Relaxed structures from a DFT study of interstitial Co in Si2CN4 (Aea2)

They can include metastable forms and reference structures, such as a clean host or a free molecule. Learned potentials proposed many of the starting structures, and made any amorphous part.

A periodic cell (C24CoN96Si48, charge -2, atomic moments summing to 1 μB), relaxed in r2SCAN:
169
Lattice="0 -13.9259 0 0 0 -14.5487 10.9346 -6.963 -7.2743" pbc="T T T"
N 10.785 -19.693 -21.578
N 10.276 -17.045 -21.081
Si 7.678 -18.033 -19.405
Si 10.443 -16.752 -19.4
Si 8.783 -9.727 -19.404
C 8.235 -6.92 -19.153
N 10.818 -15.128 -19.082
N 8.416 -8.111 -19.085
N 8.027 -5.734 -19.138
N 8.906 -17.083 -18.651
N 7.549 -10.697 -18.66
N 10.276 -10.131 -18.638
Si 8.748 -16.75 -16.972
Si 7.708 -11.103 -16.996
Si 10.438 -9.782 -16.964
Si 6.011 -4.174 -16.981
Si 4.936 -9.838 -16.95
C 8.236 -13.931 -16.759
N 8.122 -12.731 -16.789
N 8.356 -15.129 -16.671
N 5.293 -8.202 -16.66
N 10.812 -8.162 -16.677
C 5.485 -7.011 -16.728
N 5.682 -5.82 -16.737
N 7.535 -17.735 -16.231
N 10.266 -17.102 -16.226
N 2.828 -15.197 -16.215
N 6.193 -10.793 -16.229
N 3.439 -10.261 -16.228
N 8.918 -10.147 -16.218
N 4.798 -3.225 -16.229
C 2.538 -13.919 -16.076
Si 7.704 -18.093 -14.553
Si 4.941 -16.853 -14.55
Si 10.42 -16.745 -14.551
Si 0.486 -11.196 -14.552
Si 6.04 -11.202 -14.557
Si 3.265 -9.926 -14.555
Si 2.189 -4.284 -14.56
Si 8.752 -9.806 -14.541
N 10.773 -15.112 -14.292
Co 2.178 -14.561 -14.325
C 5.518 -14.035 -14.311
C 0.453 -13.858 -14.316
N 5.787 -12.857 -14.333
N 2.98 -8.281 -14.275
N 8.367 -8.184 -14.267
C 2.686 -7.114 -14.33
C 8.242 -6.985 -14.315
N 2.383 -5.948 -14.326
N 8.119 -5.787 -14.302
N 0.117 -1.186 -14.267
N 5.28 -15.215 -14.233
N 6.197 -17.77 -13.796
N 8.909 -17.113 -13.8
N 2.026 -10.842 -13.814
N 7.542 -10.781 -13.792
N 4.792 -10.285 -13.802
N 10.27 -10.147 -13.792
N 0.694 -3.848 -13.8
N 3.493 -3.46 -13.799
C 2.523 -13.901 -12.573
N 2.757 -15.171 -12.368
Si 3.239 -2.817 -12.206
Si 8.743 -16.754 -12.122
Si 2.212 -11.264 -12.142
Si 7.699 -11.104 -12.106
Si 4.928 -9.845 -12.145
Si 10.432 -9.779 -12.116
Si 0.549 -4.152 -12.12
Si 5.994 -4.163 -12.115
N 5.288 -8.191 -11.95
N 8.369 -15.12 -11.881
C 8.227 -13.923 -11.88
N 10.823 -8.159 -11.865
C 5.458 -6.996 -11.922
N 2.576 -12.863 -11.806
N 8.09 -12.726 -11.823
C 0.023 -6.967 -11.839
N 0.157 -5.769 -11.791
N 5.63 -5.801 -11.842
N 7.514 -17.706 -11.369
N 10.258 -17.103 -11.375
N 0.703 -10.779 -11.375
N 6.185 -10.745 -11.363
N 3.425 -10.217 -11.393
N 8.913 -10.121 -11.368
N 2.06 -3.792 -11.366
N 4.769 -3.169 -11.395
Si 7.673 -18.035 -9.684
Si 10.444 -16.768 -9.69
Si 4.925 -16.716 -9.727
Si 0.552 -11.119 -9.703
Si 6.035 -11.084 -9.683
Si 3.279 -9.806 -9.736
Si 8.783 -9.744 -9.686
Si 2.228 -4.147 -9.702
N 5.258 -15.079 -9.476
C 5.472 -13.893 -9.468
C 10.915 -13.935 -9.484
N 2.918 -8.164 -9.508
C 2.759 -6.97 -9.494
C 8.22 -6.925 -9.453
N 10.829 -15.137 -9.436
C 0.027 -13.928 -9.43
N 0.158 -12.731 -9.371
N 5.704 -12.713 -9.385
N 8.406 -8.117 -9.443
N 2.605 -5.774 -9.418
N 8.003 -5.741 -9.422
N 8.903 -17.073 -8.951
N 4.795 -10.127 -8.951
N 6.157 -17.648 -8.944
N 2.059 -10.733 -8.943
N 7.548 -10.698 -8.941
N 10.29 -10.112 -8.943
N 0.716 -3.794 -8.935
N 3.435 -3.175 -8.938
Si 8.764 -16.698 -7.273
Si 2.228 -11.08 -7.27
Si 7.73 -11.034 -7.263
Si 4.948 -9.741 -7.278
Si 10.509 -9.686 -7.264
Si 0.568 -4.14 -7.256
Si 6.008 -4.081 -7.265
Si 3.277 -2.797 -7.264
C 5.469 -6.908 -7.055
N 2.887 -15.098 -7.024
N 8.364 -15.062 -7.045
C 2.746 -13.901 -7.04
C 8.238 -13.861 -7.041
N 2.604 -12.705 -7
N 8.103 -12.663 -6.98
N 5.295 -8.102 -7.044
C 0.025 -6.959 -7.03
N 0.212 -5.769 -6.983
N 5.635 -5.714 -7.012
N 7.523 -17.648 -6.523
N 0.715 -10.723 -6.522
N 6.196 -10.677 -6.531
N 3.443 -10.113 -6.511
N 8.944 -10.05 -6.534
N 2.073 -3.767 -6.497
N 4.785 -3.132 -6.494
Si 6.035 -11.061 -4.862
Si 4.932 -16.696 -4.807
Si 0.552 -11.102 -4.847
Si 3.27 -9.784 -4.819
Si 2.241 -4.108 -4.808
N 5.353 -15.08 -4.552
C 0.019 -13.923 -4.634
C 5.51 -13.886 -4.612
N 0.127 -12.724 -4.645
N 5.696 -12.697 -4.63
N 2.903 -8.14 -4.572
C 2.779 -6.939 -4.594
N 2.661 -5.736 -4.565
N 6.157 -17.695 -4.099
N 2.059 -10.768 -4.091
N 4.803 -10.129 -4.095
N 0.702 -3.796 -4.097
N 3.41 -3.083 -4.049
Si 2.211 -11.283 -2.415
Si 0.536 -4.16 -2.417
N 2.563 -12.908 -2.323
Si 3.236 -2.759 -2.325
N 0.053 -5.768 -2.207
N 0.697 -10.789 -1.683
N 2.071 -3.907 -1.688

A periodic cell (C24CoN96Si48, atomic moments summing to 1.1 μB), relaxed in r2SCAN:
169
Lattice="0 -13.9259 0 0 0 -14.5487 10.9346 -6.963 -7.2743" pbc="T T T"
N 10.915 -19.633 -21.675
N 10.671 -8.104 -21.582
N 10.249 -17.055 -21.084
Si 7.67 -18.071 -19.407
Si 10.407 -16.739 -19.404
Si 8.724 -9.785 -19.401
C 10.91 -13.917 -19.211
N 8.354 -8.159 -19.155
C 8.201 -6.962 -19.172
N 10.779 -15.11 -19.12
N 8.046 -5.769 -19.126
N 8.886 -17.097 -18.66
N 7.504 -10.749 -18.658
N 10.241 -10.139 -18.644
Si 8.729 -16.741 -16.984
Si 7.663 -11.106 -16.981
Si 4.93 -9.78 -16.984
Si 10.401 -9.786 -16.968
Si 5.999 -4.145 -16.985
N 8.35 -15.118 -16.709
C 8.198 -13.923 -16.74
N 8.047 -12.727 -16.71
N 5.312 -8.156 -16.715
N 10.81 -8.171 -16.703
C 5.465 -6.961 -16.742
C 10.923 -6.97 -16.743
N 5.616 -5.766 -16.706
N 7.515 -17.716 -16.236
N 10.245 -17.098 -16.239
N 6.147 -10.75 -16.236
N 3.419 -10.137 -16.238
N 8.879 -10.134 -16.231
N 4.783 -3.171 -16.238
Si 7.677 -18.074 -14.561
Si 4.944 -16.758 -14.559
Si 10.406 -16.749 -14.562
Si 0.512 -11.092 -14.563
Si 5.986 -11.112 -14.562
Si 3.252 -9.791 -14.56
Si 8.723 -9.785 -14.553
Si 2.198 -4.153 -14.568
N 5.254 -15.124 -14.265
N 10.783 -15.128 -14.281
C 5.434 -13.931 -14.313
N 5.61 -12.739 -14.302
N 2.872 -8.163 -14.296
N 8.35 -8.162 -14.278
C 2.651 -6.98 -14.324
C 8.199 -6.967 -14.316
N 2.41 -5.797 -14.292
N 8.047 -5.772 -14.291
C 0.157 -13.866 -14.159
N 6.168 -17.709 -13.81
N 8.892 -17.105 -13.813
N 2.038 -10.762 -13.817
N 7.503 -10.757 -13.813
N 4.772 -10.14 -13.812
N 10.242 -10.143 -13.809
N 0.728 -3.626 -13.774
N 3.458 -3.272 -13.804
Co 1.252 -1.228 -13.225
C 2.379 -13.96 -12.199
Si 8.726 -16.747 -12.138
Si 2.194 -11.169 -12.145
Si 7.657 -11.112 -12.136
Si 4.915 -9.789 -12.134
Si 10.394 -9.779 -12.134
Si 0.523 -4.135 -12.123
Si 6 -4.148 -12.136
Si 3.264 -2.875 -12.134
N 2.699 -15.194 -12.026
N 0.097 -5.753 -11.978
N 8.339 -15.125 -11.87
C 8.185 -13.93 -11.898
N 2.607 -12.782 -11.863
N 8.03 -12.736 -11.866
N 5.268 -8.156 -11.863
N 10.762 -8.156 -11.862
C 5.435 -6.962 -11.897
C 10.921 -6.961 -11.889
N 5.595 -5.766 -11.873
N 7.512 -17.719 -11.385
N 10.242 -17.096 -11.389
N 0.68 -10.761 -11.39
N 6.146 -10.745 -11.387
N 3.404 -10.169 -11.394
N 8.878 -10.144 -11.389
N 2.054 -3.852 -11.374
N 4.782 -3.167 -11.383
Si 7.667 -18.074 -9.707
Si 4.928 -16.747 -9.701
Si 10.395 -16.735 -9.713
Si 0.518 -11.118 -9.715
Si 5.987 -11.113 -9.714
Si 3.248 -9.815 -9.72
Si 8.715 -9.782 -9.716
Si 2.197 -4.181 -9.691
N 10.739 -15.101 -9.455
C 5.449 -13.927 -9.472
C 10.908 -13.91 -9.475
C 2.714 -6.998 -9.456
C 8.189 -6.967 -9.47
N 5.277 -15.12 -9.44
N 0.098 -12.734 -9.446
N 5.625 -12.736 -9.439
N 2.865 -8.192 -9.443
N 8.344 -8.163 -9.438
N 2.56 -5.802 -9.406
N 8.025 -5.774 -9.448
N 6.15 -17.712 -8.959
N 8.883 -17.105 -8.962
N 2.035 -10.78 -8.963
N 7.502 -10.751 -8.962
N 4.766 -10.153 -8.964
N 10.236 -10.136 -8.963
N 0.677 -3.811 -8.956
N 3.414 -3.198 -8.959
Si 8.727 -16.745 -7.285
Si 2.193 -11.121 -7.285
Si 7.651 -11.116 -7.288
Si 4.921 -9.786 -7.291
Si 10.355 -9.75 -7.302
Si 0.524 -4.154 -7.277
Si 5.999 -4.151 -7.283
Si 3.26 -2.829 -7.284
C 8.168 -13.933 -7.054
C 5.459 -6.968 -7.055
N 2.887 -15.132 -7.019
N 8.316 -15.127 -7.025
C 2.729 -13.937 -7.044
N 2.572 -12.743 -7.006
N 8.018 -12.738 -7.021
N 5.298 -8.162 -7.031
C -0.001 -6.97 -7.033
N 0.15 -5.775 -6.995
N 5.618 -5.774 -7.02
N 7.516 -17.723 -6.536
N 0.68 -10.762 -6.536
N 6.142 -10.749 -6.536
N 8.878 -10.161 -6.529
N 3.407 -10.144 -6.54
N 2.041 -3.793 -6.532
N 4.776 -3.185 -6.536
Si 4.935 -16.748 -4.861
Si 0.524 -11.108 -4.858
Si 5.988 -11.107 -4.86
Si 3.257 -9.783 -4.864
Si 2.199 -4.144 -4.855
N 5.309 -15.123 -4.595
C 5.462 -13.927 -4.623
N 0.145 -12.73 -4.581
N 5.616 -12.732 -4.59
N 2.883 -8.157 -4.596
C 2.727 -6.962 -4.619
N 2.571 -5.767 -4.58
N 6.152 -17.716 -4.112
N 2.041 -10.75 -4.114
N 4.773 -10.136 -4.113
N 0.682 -3.781 -4.112
N 3.417 -3.172 -4.109
Si 2.194 -11.096 -2.434
Si 0.525 -4.138 -2.439
Si 3.265 -2.808 -2.434
N 2.882 -15.115 -2.151
C 2.719 -13.919 -2.188
N 2.554 -12.727 -2.163
N 0.139 -5.753 -2.158
N 0.691 -10.711 -1.69
N 2.042 -3.78 -1.688

A periodic cell (C24CoN96Si48, charge +2, atomic moments summing to 2.8 μB), relaxed in r2SCAN with forces of up to 0.10 eV/Å left:
169
Lattice="0 -13.9259 0 0 0 -14.5487 10.9346 -6.963 -7.2743" pbc="T T T"
N 10.252 -17.148 -21.077
Si 7.657 -18.017 -19.414
Si 10.407 -16.77 -19.398
Si 8.78 -9.717 -19.399
N 10.847 -15.161 -19.169
C 8.243 -6.902 -19.173
N 8.03 -5.718 -19.176
N 8.476 -8.085 -19.117
N 8.886 -17.071 -18.654
N 7.544 -10.678 -18.667
N 10.283 -10.135 -18.656
Si 8.725 -16.713 -16.978
Si 7.711 -11.073 -16.999
Si 4.937 -9.795 -16.965
Si 10.432 -9.764 -16.974
Si 6.011 -4.161 -16.996
C 8.211 -13.898 -16.757
N 8.099 -12.698 -16.761
N 8.313 -15.1 -16.689
N 10.855 -8.146 -16.744
C 5.426 -6.975 -16.716
N 5.637 -5.787 -16.737
N 5.199 -8.159 -16.627
N 7.511 -17.701 -16.23
N 10.245 -17.063 -16.237
N 6.185 -10.749 -16.238
N 3.437 -10.28 -16.218
N 8.909 -10.098 -16.23
N 4.777 -3.194 -16.235
Si 7.673 -18.043 -14.552
Si 4.914 -16.767 -14.572
Si 10.401 -16.702 -14.56
Si 0.509 -11.153 -14.553
Si 6.057 -11.121 -14.569
Si 8.75 -9.745 -14.553
Si 2.186 -4.346 -14.568
Si 3.262 -9.93 -14.547
Co 2.517 -15.263 -14.364
C 0.162 -14.022 -14.361
C 5.325 -13.931 -14.364
N 5.737 -12.811 -14.359
N 4.81 -15.054 -14.322
N 10.754 -15.081 -14.286
C 10.926 -13.889 -14.292
N 0.105 -12.831 -14.32
N 2.817 -8.324 -14.266
N 8.359 -8.123 -14.287
C 2.736 -7.126 -14.3
C 8.164 -6.934 -14.294
N 2.66 -5.918 -14.269
N 0.377 -1.323 -14.347
N 7.953 -5.747 -14.237
N 6.162 -17.608 -13.792
N 8.891 -17.083 -13.802
N 2.051 -10.93 -13.791
N 7.54 -10.739 -13.802
N 4.78 -10.253 -13.799
N 10.263 -10.092 -13.801
N 0.691 -3.95 -13.796
N 3.361 -3.251 -13.839
N 2.739 -15.147 -12.305
Si 8.736 -16.715 -12.126
Si 2.197 -11.127 -12.081
Si 7.702 -11.07 -12.113
Si 4.947 -9.783 -12.143
Si 10.43 -9.749 -12.125
Si 0.526 -4.207 -12.09
Si 6 -4.108 -12.121
Si 3.24 -2.893 -12.124
C 2.658 -13.96 -11.964
N 5.259 -8.126 -11.987
C 5.429 -6.931 -11.969
N 8.372 -15.087 -11.863
C 8.225 -13.889 -11.879
N 5.582 -5.733 -11.914
N 8.068 -12.694 -11.836
N 10.863 -8.145 -11.82
C 0.034 -7.003 -11.844
N 2.555 -12.794 -11.741
N 0.17 -5.808 -11.731
N 7.503 -17.671 -11.372
N 10.248 -17.105 -11.381
N 0.677 -10.794 -11.369
N 6.182 -10.701 -11.375
N 3.434 -10.167 -11.385
N 8.911 -10.082 -11.373
N 2.045 -3.809 -11.35
N 4.76 -3.127 -11.388
Si 7.661 -18.032 -9.695
Si 10.421 -16.776 -9.706
Si 4.924 -16.685 -9.698
Si 0.525 -11.095 -9.671
Si 6.033 -11.047 -9.693
Si 3.276 -9.766 -9.706
Si 8.783 -9.731 -9.693
Si 2.215 -4.144 -9.659
N 5.244 -15.045 -9.504
C 5.473 -13.86 -9.483
N 2.89 -8.141 -9.504
C 2.757 -6.945 -9.468
N 10.901 -15.19 -9.395
C 0.026 -13.908 -9.442
N 0.145 -12.71 -9.364
N 5.685 -12.677 -9.42
N 8.53 -8.093 -9.36
C 8.257 -6.917 -9.437
N 2.63 -5.748 -9.38
N 8.005 -5.739 -9.443
N 6.151 -17.636 -8.954
N 8.901 -17.082 -8.952
N 2.057 -10.73 -8.959
N 7.544 -10.669 -8.951
N 10.292 -10.167 -8.954
N 4.796 -10.095 -8.96
N 3.414 -3.125 -8.952
N 0.691 -3.787 -8.943
Si 8.746 -16.689 -7.282
Si 2.22 -11.062 -7.277
Si 7.717 -11.03 -7.279
Si 10.49 -9.855 -7.285
Si 4.959 -9.717 -7.285
Si 0.536 -4.122 -7.262
Si 5.992 -4.073 -7.273
Si 3.26 -2.761 -7.271
N 2.869 -15.072 -7.004
N 8.467 -15.04 -7.03
C 2.732 -13.875 -7.027
C 8.292 -13.845 -7.041
N 2.594 -12.679 -6.987
N 8.136 -12.647 -6.995
N 5.319 -8.088 -7.032
C 5.474 -6.892 -7.048
N 0.159 -5.734 -6.958
N 5.631 -5.697 -7.005
N 7.505 -17.618 -6.53
N 0.696 -10.698 -6.548
N 6.197 -10.673 -6.537
N 3.445 -10.095 -6.535
N 8.95 -10.028 -6.543
N 2.057 -3.75 -6.53
N 4.777 -3.104 -6.515
Si 0.532 -11.084 -4.887
Si 6.03 -11.05 -4.868
Si 3.281 -9.744 -4.859
Si 2.212 -4.129 -4.863
Si 4.926 -16.677 -4.836
C 0.045 -13.909 -4.621
C 5.481 -13.87 -4.599
N 0.179 -12.712 -4.621
N 5.678 -12.683 -4.613
N 2.895 -8.129 -4.568
C 2.77 -6.931 -4.605
N 2.651 -5.73 -4.572
N 5.274 -15.058 -4.509
N 6.142 -17.67 -4.108
N 2.051 -10.729 -4.127
N 4.794 -10.112 -4.098
N 0.691 -3.799 -4.112
N 3.391 -3.108 -4.093
Si 2.193 -11.134 -2.482
Si 0.522 -4.212 -2.458
N 2.542 -12.835 -2.356
Si 3.245 -2.889 -2.413
C 2.666 -14.005 -2.184
C 0.033 -7.025 -2.193
N 0.11 -5.822 -2.195
N 2.764 -15.202 -1.852
N 0.688 -10.843 -1.685
N 2.054 -3.907 -1.68

A periodic cell (C12CoN48Si24, charge +1, atomic moments summing to 2 μB), relaxed in r2SCAN with forces of up to 0.17 eV/Å left:
85
Lattice="10.9346 0 0 5.4673 -6.963 -7.2743 5.4673 6.963 -7.2743" pbc="T T T"
C 10.888 0.06 -14.265
C 16.468 -0.101 -14.249
C 13.68 0.021 -11.867
N 13.853 -1.172 -11.847
C 19.11 0.037 -11.81
N 13.512 1.217 -11.828
N 18.999 1.237 -11.812
N 19.22 -1.162 -11.741
N 10.259 -3.061 -11.314
Si 13.138 -4.172 -9.68
Si 15.851 -2.804 -9.659
Si 11.467 2.786 -9.68
Si 14.178 4.139 -9.66
Si 7.652 -4.154 -9.649
Si 10.418 -2.834 -9.618
Si 16.913 2.832 -9.648
Si 8.732 4.146 -9.637
N 11.137 1.108 -9.531
N 16.182 -1.174 -9.383
C 16.36 0.018 -9.425
N 16.529 1.211 -9.404
C 11.013 -0.064 -9.328
N 10.915 -1.264 -9.036
N 11.599 -3.905 -8.93
N 17.072 -3.764 -8.908
N 8.874 -3.166 -8.925
N 14.325 -3.169 -8.917
N 12.974 3.144 -8.908
N 7.494 3.191 -8.904
N 10.233 3.688 -8.901
N 15.694 3.805 -8.903
Si 8.693 -2.823 -7.254
Si 14.173 -2.796 -7.253
Si 11.465 -4.258 -7.249
Si 5.95 -4.103 -7.231
Si 7.632 2.824 -7.227
Si 13.169 2.838 -7.221
Si 10.411 4.057 -7.231
Si 15.854 4.202 -7.231
Co 11.545 -1.585 -7.009
N 13.59 -1.185 -7.01
C 8.181 -0.001 -6.987
C 13.664 0.04 -7.016
N 7.969 1.184 -6.968
N 13.707 1.24 -6.967
N 10.865 5.667 -6.983
N 5.32 5.823 -7.003
N 11.151 -5.866 -6.901
N 5.514 -5.701 -6.918
N 8.41 -1.187 -6.947
N 7.48 -3.77 -6.491
N 12.95 -3.758 -6.481
N 10.222 -3.251 -6.519
N 15.689 -3.081 -6.491
N 11.621 3.059 -6.477
N 6.128 3.227 -6.473
N 8.887 3.751 -6.485
N 14.331 3.867 -6.469
N 10.903 -1.204 -4.962
Si 7.648 -4.129 -4.817
Si 13.131 -4.111 -4.793
Si 4.923 -2.759 -4.801
Si 10.392 -2.845 -4.828
Si 11.474 2.798 -4.778
Si 5.971 2.873 -4.795
Si 8.734 4.155 -4.819
Si 14.185 4.2 -4.781
C 10.997 -0.013 -4.682
C 5.428 0.062 -4.552
N 5.318 -1.141 -4.531
N 5.53 1.263 -4.514
N 11.12 1.156 -4.437
N 6.138 -3.755 -4.064
N 3.404 -3.123 -4.054
N 8.878 -3.147 -4.075
N 7.504 3.202 -4.067
N 12.994 3.172 -4.055
N 10.245 3.775 -4.06
N 11.61 -3.757 -4.047
C 8.207 -0.014 -2.163
N 8.128 1.188 -2.162
N 8.295 -1.215 -2.108
C 2.753 0 -2.09
N 2.544 1.188 -2.073
N 2.966 -1.187 -2.043

A periodic cell (C12CoN48Si24, charge +1, atomic moments summing to 2 μB), relaxed in r2SCAN with forces of up to 0.12 eV/Å left:
85
Lattice="10.9346 0 0 5.4673 -6.963 -7.2743 5.4673 6.963 -7.2743" pbc="T T T"
C 10.922 -0.002 -14.313
C 16.41 0.024 -14.298
Co 10.166 1.82 -12.322
N 13.87 -1.179 -11.852
N 19.153 -1.153 -11.925
C 13.648 0.004 -11.875
C 19.145 0.046 -11.95
N 19.19 1.277 -11.927
N 13.412 1.188 -11.834
Si 7.665 -4.135 -9.71
Si 13.107 -4.133 -9.714
Si 10.375 -2.776 -9.695
Si 15.857 -2.849 -9.713
Si 16.921 2.781 -9.716
Si 11.43 2.86 -9.699
Si 8.691 4.184 -9.675
Si 14.188 4.152 -9.72
C 10.887 0.034 -9.467
C 16.432 -0.048 -9.482
N 16.586 1.148 -9.472
N 10.994 1.236 -9.531
N 10.762 -1.159 -9.37
N 16.294 -1.244 -9.435
N 11.587 -3.771 -8.972
N 17.061 -3.849 -8.96
N 14.333 -3.167 -8.96
N 8.852 -3.129 -8.963
N 7.496 3.162 -8.962
N 12.947 3.209 -8.974
N 15.688 3.735 -8.971
N 10.223 3.836 -8.959
Si 5.997 -4.151 -7.281
Si 11.444 -4.121 -7.292
Si 8.71 -2.798 -7.278
Si 14.184 -2.78 -7.297
Si 7.651 2.824 -7.276
Si 13.111 2.852 -7.296
Si 15.849 4.131 -7.314
Si 10.382 4.176 -7.274
N 16.254 5.782 -7.162
C 13.71 0.043 -7.06
N 13.498 1.227 -7.061
N 11.151 -5.751 -6.973
N 8.315 -1.188 -6.972
N 13.939 -1.141 -6.999
C 8.158 0.007 -7.009
N 7.991 1.201 -6.979
N 10.749 5.799 -7.005
N 5.566 -5.759 -6.824
N 7.502 -3.797 -6.54
N 12.95 -3.714 -6.541
N 10.224 -3.167 -6.539
N 15.689 -3.2 -6.509
N 6.136 3.214 -6.533
N 11.6 3.193 -6.538
N 8.865 3.801 -6.537
N 14.333 3.829 -6.544
Si 7.657 -4.147 -4.866
Si 13.124 -4.07 -4.873
Si 10.384 -2.823 -4.863
Si 4.92 -2.691 -4.857
Si 11.451 2.806 -4.866
Si 5.958 2.899 -4.854
Si 8.724 4.148 -4.858
Si 14.156 4.176 -4.866
N 10.778 -1.213 -4.568
N 5.398 -1.115 -4.603
C 10.945 -0.02 -4.624
C 5.443 0.095 -4.614
N 11.121 1.172 -4.617
N 5.494 1.294 -4.565
N 6.099 -3.784 -4.14
N 11.601 -3.819 -4.121
N 8.862 -3.178 -4.118
N 3.394 -3.074 -4.101
N 7.479 3.211 -4.111
N 12.964 3.192 -4.112
N 10.226 3.753 -4.109
N 4.755 3.908 -4.119
N 8.398 -1.178 -2.167
C 2.724 0.021 -2.16
C 8.198 0.011 -2.21
N 2.634 1.222 -2.173
N 8.004 1.201 -2.19
N 2.814 -1.179 -2.079

A periodic cell (C12CoN48Si24, charge -1, atomic moments summing to 1.8 μB), relaxed in r2SCAN with forces of up to 0.42 eV/Å left:
85
Lattice="10.9346 0 0 5.4673 -6.963 -7.2743 5.4673 6.963 -7.2743" pbc="T T T"
C 11.413 0.049 -14.341
C 16.418 -0.028 -14.321
N 13.717 -1.159 -12.295
C 13.632 0.017 -11.991
C 19.149 0.04 -11.867
N 19.303 -1.156 -11.831
N 18.977 1.233 -11.82
N 13.533 1.188 -11.709
Si 7.656 -4.262 -9.711
Si 13.157 -4.108 -9.7
Si 10.379 -2.857 -9.688
Si 15.893 -2.809 -9.693
Si 11.479 2.798 -9.696
Si 16.919 2.841 -9.708
Si 8.715 4.186 -9.664
Si 14.213 4.176 -9.69
C 16.374 0.024 -9.491
N 16.458 1.227 -9.482
N 10.724 -1.215 -9.421
N 16.276 -1.178 -9.448
C 10.937 -0.028 -9.449
N 11.152 1.159 -9.411
N 17.08 -3.801 -8.951
N 7.52 3.1 -8.973
N 12.994 3.195 -8.952
N 10.253 3.752 -8.961
N 11.635 -3.792 -8.948
N 8.88 -3.264 -8.947
N 14.358 -3.12 -8.95
N 15.732 3.838 -8.945
Co 7.554 6.106 -7.355
Si 5.948 -4.228 -7.268
Si 11.497 -4.163 -7.272
Si 8.719 -2.914 -7.278
Si 14.217 -2.784 -7.262
Si 7.642 2.734 -7.297
Si 13.174 2.866 -7.269
Si 10.399 4.114 -7.299
Si 15.925 4.235 -7.256
N 5.359 -5.774 -6.988
N 11.215 -5.815 -7.025
N 8.372 -1.279 -7.003
N 13.806 -1.158 -7.012
C 8.175 -0.091 -7.05
C 13.691 0.043 -7.03
N 7.976 1.1 -7.035
N 13.568 1.243 -6.993
N 5.559 5.764 -6.952
N 10.685 5.758 -6.997
N 8.888 3.694 -6.553
N 7.505 -3.872 -6.52
N 12.993 -3.754 -6.516
N 10.245 -3.241 -6.525
N 15.737 -3.122 -6.525
N 6.135 3.112 -6.537
N 11.642 3.201 -6.531
N 14.371 3.86 -6.527
Si 10.394 -2.802 -4.866
Si 11.46 2.855 -4.853
Si 8.716 4.147 -4.901
Si 7.667 -4.154 -4.835
Si 13.152 -4.103 -4.834
Si 4.944 -2.8 -4.84
Si 5.991 2.823 -4.85
Si 14.193 4.176 -4.841
N 10.751 -1.16 -4.671
C 10.899 0.037 -4.66
C 5.516 0.006 -4.554
N 11.017 1.238 -4.615
N 5.368 -1.19 -4.539
N 5.697 1.197 -4.511
N 6.149 -3.802 -4.097
N 11.623 -3.743 -4.105
N 8.88 -3.156 -4.1
N 3.418 -3.113 -4.088
N 7.499 3.248 -4.093
N 12.964 3.208 -4.103
N 4.772 3.783 -4.097
N 10.229 3.851 -4.119
N 2.567 1.08 -2.403
N 8.343 -1.164 -2.161
C 8.233 0.036 -2.212
N 8.112 1.235 -2.226
N 2.876 -1.234 -1.865
C 2.555 0.031 -1.674

A periodic cell (C12CoN48Si24, charge -1, atomic moments summing to 1.9 μB), relaxed in r2SCAN with forces of up to 0.31 eV/Å left:
85
Lattice="10.9346 0 0 5.4673 -6.963 -7.2743 5.4673 6.963 -7.2743" pbc="T T T"
C 10.987 -0.027 -14.273
N 19.251 -1.208 -11.861
C 19.107 -0.012 -11.905
C 13.737 0.056 -11.869
N 18.958 1.183 -11.881
N 13.899 -1.138 -11.833
N 13.571 1.25 -11.83
Si 7.688 -4.175 -9.7
Si 13.186 -4.066 -9.72
Si 15.924 -2.814 -9.701
Si 10.39 -2.742 -9.727
Si 16.938 2.819 -9.69
Si 11.511 2.885 -9.708
Si 8.729 4.114 -9.701
Si 14.24 4.262 -9.692
N 10.587 -1.083 -9.489
C 16.444 -0.003 -9.464
C 10.926 0.075 -9.482
N 16.382 -1.208 -9.431
N 11.25 1.233 -9.423
N 16.509 1.2 -9.436
N 11.676 -3.608 -8.977
N 8.906 -3.201 -8.958
N 13.01 3.28 -8.952
N 10.25 3.789 -8.965
N 17.105 -3.824 -8.942
N 14.402 -3.118 -8.947
N 7.529 3.126 -8.933
N 15.748 3.81 -8.933
N 11.103 -5.783 -7.47
Si 6 -4.151 -7.251
Si 11.488 -4.157 -7.336
Si 8.757 -2.849 -7.279
Si 14.221 -2.797 -7.262
Si 13.153 2.857 -7.293
Si 10.43 4.212 -7.294
Si 7.705 2.794 -7.245
Si 15.919 4.12 -7.245
C 13.668 0.022 -7.062
N 13.525 1.22 -7.057
N 5.619 -5.785 -6.985
N 8.424 -1.214 -7.008
N 13.791 -1.177 -7.021
C 8.274 -0.018 -7.021
N 8.145 1.181 -6.981
N 10.773 5.83 -7.01
N 5.433 5.732 -6.938
N 7.528 -3.79 -6.522
N 12.992 -3.791 -6.541
N 10.264 -3.237 -6.527
N 15.733 -3.154 -6.511
N 6.163 3.079 -6.498
N 11.639 3.206 -6.535
N 8.907 3.816 -6.533
N 14.381 3.795 -6.526
Si 13.154 -4.142 -4.862
Si 10.439 -2.817 -4.865
Si 11.487 2.829 -4.864
Si 14.216 4.144 -4.855
Si 8.774 4.196 -4.862
Si 7.701 -4.095 -4.833
Si 4.958 -2.71 -4.828
Si 6.02 2.764 -4.788
N 10.884 -1.195 -4.695
C 10.98 0.005 -4.666
N 5.246 -1.079 -4.647
N 11.089 1.205 -4.597
N 5.696 1.223 -4.165
N 11.642 -3.786 -4.094
N 6.184 -3.726 -4.106
N 3.435 -3.186 -4.104
N 8.922 -3.114 -4.099
N 7.55 3.243 -4.118
N 13.009 3.155 -4.103
N 4.805 3.826 -4.119
N 10.284 3.803 -4.104
C 5.562 -0.055 -3.978
N 2.798 -1.24 -2.157
N 8.553 -1.056 -2.209
C 2.715 -0.04 -2.196
C 7.898 0.006 -2.196
Co 5.965 0.756 -2.193
N 2.624 1.165 -2.175
N 8.019 1.273 -2.115
C 5.561 -0.092 -0.406
